Sc3CoSi2 (Pnma) was studied in r2SCAN, where its average volume per atom equals 17.8 A^3/atom. antiperovskite Cr3GaN (Pm-3m) was studied in PBEsol, where its average volume per atom equals 10.8 A^3/atom. Within r2SCAN, SnGaPd4 (Pnma, orthorhombic) is found to have an average volume per atom of 16.0 A^3/atom. GaHg2AgS4 (Pmn21, orthorhombic) was studied in r2SCAN+rVV10, where its average volume per atom equals 23.4 A^3/atom. TaAgSr2O6 (P21/m, monoclinic) was studied in r2SCAN, where its average volume per atom equals 13.8 A^3/atom. Within r2SCAN, Ag5Mg2Li5 (C2/m, monoclinic) is found to have an average volume per atom of 16.9 A^3/atom. In experiments on Ga3Co (P42/mnm), the volume is 15.33 Å³/atom (diffraction). Ga3Co (P42/mnm, tetragonal) was studied in revTPSS, where its average volume per atom equals 15.0 A^3/atom. Within HSE06, Zn4OSe3 (P-43m) is found to have an average volume per atom of 19.8 A^3/atom. YHf3N4 (P63/mmc) was studied in r2SCAN, where its average volume per atom equals 12.2 A^3/atom. Within r2SCAN+rVV10, Cd5SeS4 (R3m, rhombohedral) is found to have an average volume per atom of 25.7 A^3/atom. CuLaSb2 (P4/nmm, tetragonal) was studied in r2SCAN, where its average volume per atom equals 25.1 A^3/atom. GaBe2CuTe4 (I-42m, tetragonal) was studied in HSE06, where its average volume per atom equals 24.9 A^3/atom. Within r2SCAN, FeGa2O4 (Imma) is found to have an average volume per atom of 10.4 A^3/atom. Within r2SCAN, Ga3FeMn2 (Cmce, orthorhombic) is found to have an average volume per atom of 13.7 A^3/atom. Within rev-vdW-DF2, Rb2CN2 (C2/m, monoclinic) is found to have an average volume per atom of 20.4 A^3/atom. Ag5In2Cl12 (C2/m) was studied in r2SCAN, where its average volume per atom equals 24.6 A^3/atom. CdCu2SiSe3S (Cm, monoclinic) was studied in r2SCAN+rVV10, where its average volume per atom equals 21.2 A^3/atom. Cd4Te3Se (Pmm2, orthorhombic) was studied in r2SCAN, where its average volume per atom equals 33.5 A^3/atom. As measured, Tl2TeS3 (Pnma) has a volume of 27.41 Å³/atom (293 K, diffraction). Within r2SCAN, Tl2TeS3 (Pnma) is found to have an average volume per atom of 28.8 A^3/atom. Al3RuY3Si2 (P-62m, hexagonal) was studied in r2SCAN, where its average volume per atom equals 19.4 A^3/atom. Within SCAN, AlSi3C3N (Pm) is found to have an average volume per atom of 10.3 A^3/atom. Within r2SCAN, Sc2YS4 (Cmmm, orthorhombic) is found to have an average volume per atom of 21.0 A^3/atom. Hf3C2S (P63/mmc) was studied in r2SCAN, where its average volume per atom equals 14.1 A^3/atom. Measurements on VO2 (P21/c) find a volume of 9.84 Å³/atom (diffraction). Within r2SCAN+U, VO2(M) is found to have an average volume per atom of 9.9 A^3/atom. Within r2SCAN+rVV10, In3Au3Pd2 (P-62m, hexagonal) is found to have an average volume per atom of 18.1 A^3/atom. In experiments on Mo3Mg2O8 (P63mc), the volume is 10.93 Å³/atom (293 K, diffraction). majindeite (Mo3Mg2O8) was studied in r2SCAN+U, where its average volume per atom equals 11.0 A^3/atom. TiGa2O5 (Pnma, orthorhombic) was studied in r2SCAN, where its average volume per atom equals 10.3 A^3/atom. As measured, Sr3TaAs3O (Pnma) has a volume of 27.70 Å³/atom (293 K, diffraction). Sr3TaAs3O (Pnma) was studied in r2SCAN, where its average volume per atom equals 28.0 A^3/atom. Experimentally, KZnCO3F (P-6c2) has a volume of 13.02 Å³/atom (293 K, diffraction). KZnCO3F (P-6c2, hexagonal) was studied in r2SCAN+rVV10, where its average volume per atom equals 12.7 A^3/atom. Ca2HoTaO6 (P21/c) was studied in r2SCANh, where its average volume per atom equals 12.9 A^3/atom. Within r2SCAN, Fe14CrSi (Cmmm, orthorhombic) is found to have an average volume per atom of 11.7 A^3/atom. RuCr5V6 (Immm, orthorhombic) was studied in r2SCAN, where its average volume per atom equals 12.8 A^3/atom.